Compound; Space group; Case; Method; Remark; Result; experimental value
Ba₃WO₆; R3̄; +1.6% (0001) biaxial strain, out-of-plane dimension fixed; DFT-r2SCAN; -; "mean distance to the nearest neighbour 2.167 Å; shortest distance from W to its first shell of neighbours 1.952 Å; longest distance from W to its first shell of neighbours 1.961 Å"; -
BN; Fmm2; under biaxial strain of +1.2% in the (010) plane; GFN1-xTB (tight binding); without LO-TO splitting; top optical phonon 1185 cm-1; unstrained BN (hexagonal, P63/mmc): highest zone-centre phonon 1370 cm⁻¹ (Lorentz oscillator parameters from literature infrared data)